{"formula": "Nb3MoN4", "sg": "Pmm2", "xc": "r2SCAN meta-GGA", "volume [Å³ per atom]": 10.7}
{"formula": "tetragonal NaZn2In2", "sg": "I4/mmm", "xc": "PET-OMat-S (machine-learned potential)", "volume [Å³ per atom]": 23.4}
{"formula": "cubic ordered GeHf0.5Ti0.5O3", "sg": "Fm-3m", "xc": "AM05", "volume [Å³ per atom]": 12.3}
{"formula": "tetragonal scandium oxide (Sc2O3)", "sg": "P42/mcm", "experiment": "Sc2O3 (Ia-3): volume = 11.96 Å³/atom (diffraction)", "xc": "r2SCAN meta-GGA", "volume [Å³ per atom]": 13.2}
{"formula": "alpha-Al2O3", "sg": "R-3c", "case": "at 2 GPa", "experiment": "Al2O3 (R-3c) at ambient pressure: volume = 8.50 Å³/atom (diffraction)", "xc": "GGA-PBEsol", "volume [Å³ per atom]": 8.5}
{"formula": "hexagonal ordered KHgP0.5Sb0.5", "sg": "P-6m2", "xc": "GGA-PBE", "volume [Å³ per atom]": 33.3}
{"formula": "orthorhombic InGa2P3", "sg": "Imm2", "xc": "GFN1-xTB (tight binding)", "volume [Å³ per atom]": 23.4}
{"formula": "orthorhombic IrPdGe2", "sg": "Pmc21", "xc": "r2SCAN meta-GGA", "volume [Å³ per atom]": 15.9}
{"formula": "Ba2SnTiO6", "sg": "P4/mmm", "case": "+3% biaxial strain in the (001) plane", "xc": "PET-OMat-S (machine-learned potential)", "volume [Å³ per atom]": 14.5}
{"formula": "trigonal Pb6SSe2Te3", "sg": "P3m1", "xc": "GGA-PBEsol", "volume [Å³ per atom]": 38.9}
{"formula": "tetragonal Co3Pt2Cu3", "sg": "P-4m2", "case": "+1.5% [001] uniaxial strain", "xc": "MACE-MPA-0 (machine-learned potential)", "volume [Å³ per atom]": 12.7}
{"formula": "tetragonal ordered SnSr0.5Ca0.5Zr2O6", "sg": "I4/mmm", "xc": "DFT-LDA", "volume [Å³ per atom]": 13.8}
{"formula": "rhombohedral silver niobate (AgNbO3)", "sg": "R3c", "experiment": "AgNbO3 (Pbcm): volume = 12.15 Å³/atom (292 K, diffraction)", "xc": "GGA-PBE", "volume [Å³ per atom]": 12.6}
{"formula": "NbS2", "sg": "I41/a", "xc": "MACE-MPA-0 (machine-learned potential)", "remark": "doubtful: it relaxed to a cell whose proportions differ from the given one's by over 8%", "volume [Å³ per atom]": 20.5}
{"formula": "VTaSi2", "sg": "Pmmm", "xc": "DFT-LDA", "volume [Å³ per atom]": 13.8}
{"formula": "cubic iron diantimonide (FeSb2)", "sg": "Pa-3", "experiment": "FeSb2 (Pnnm): volume = 20.32 Å³/atom (diffraction)", "xc": "GGA-PBEsol", "volume [Å³ per atom]": 20.4}
{"formula": "TaNb2C3", "sg": "Immm", "case": "-2% biaxial strain in the (001) plane", "xc": "DFT-LDA", "volume [Å³ per atom]": 10.5}
{"formula": "monoclinic Li2NiZrO4", "sg": "C2/m", "case": "-2.4% [010] uniaxial strain", "xc": "PW91", "volume [Å³ per atom]": 9.9}
{"formula": "trigonal ordered Ga0.75Al0.25Te0.125Se0.875", "sg": "P3m1", "case": "-1% equibiaxial strain in (10-10)", "xc": "r2SCAN+D3(BJ)", "volume [Å³ per atom]": 24.9}
{"formula": "Ni2PdSn", "sg": "Fm-3m", "xc": "MACE-MPA-0 (machine-learned potential)", "volume [Å³ per atom]": 14.1}
{"formula": "BC8 tin", "experiment": "Sn (I41/amd): volume = 27.05 Å³/atom (diffraction)", "xc": "GFN1-xTB (tight binding)", "volume [Å³ per atom]": 30.0}
{"formula": "trigonal ordered PbGe0.5Sn0.5", "sg": "P3m1", "case": "pressurized to 3 GPa", "xc": "DFT-LDA", "volume [Å³ per atom]": 31.9}
{"formula": "cubic strontium titanate", "sg": "Pm-3m", "case": "+2.4% equibiaxial strain in (001)", "experiment": "unstrained SrTiO3 (Pm-3m): volume = 11.85 Å³/atom (diffraction)", "xc": "SevenNet-l3i5 (machine-learned potential)", "volume [Å³ per atom]": 12.7}
{"formula": "orthorhombic TbCrMn11", "sg": "Imm2", "xc": "GGA-PBE", "volume [Å³ per atom]": 12.4}
{"formula": "trigonal ordered Sn0.5Ge0.5Se2", "sg": "P-3m1", "case": "-1.2% [0001] uniaxial strain", "xc": "r2SCAN+D3(BJ)", "volume [Å³ per atom]": 24.3}
{"formula": "cubic NiN2O6", "sg": "Pa-3", "experiment": "volume = 10.85 Å³/atom (diffraction)", "xc": "GGA-PBEsol", "volume [Å³ per atom]": 11.0}
{"formula": "Ga", "sg": "Cmce", "experiment": "volume = 19.47 Å³/atom (diffraction)", "xc": "RPBE+D3", "volume [Å³ per atom]": 20.1}
{"formula": "AlB2-type vanadium diboride", "sg": "P6/mmm", "experiment": "volume = 7.93 Å³/atom (295 K, diffraction)", "xc": "WC", "volume [Å³ per atom]": 7.7}
{"formula": "hexagonal-diamond Ge", "sg": "P63/mmc", "experiment": "Ge (Fd-3m): volume = 22.64 Å³/atom (298 K, diffraction)", "xc": "GGA-PBE", "volume [Å³ per atom]": 23.8}
{"formula": "trigonal ordered In0.75Ga0.25S", "sg": "P3m1", "xc": "PBE+D3(BJ)", "volume [Å³ per atom]": 25.0}
{"formula": "tetragonal PtCoNi6", "sg": "P4/mmm", "xc": "MACE-MPA-0 (machine-learned potential)", "volume [Å³ per atom]": 11.6}
{"formula": "TiAl", "sg": "P-6m2", "xc": "AM05", "volume [Å³ per atom]": 16.3}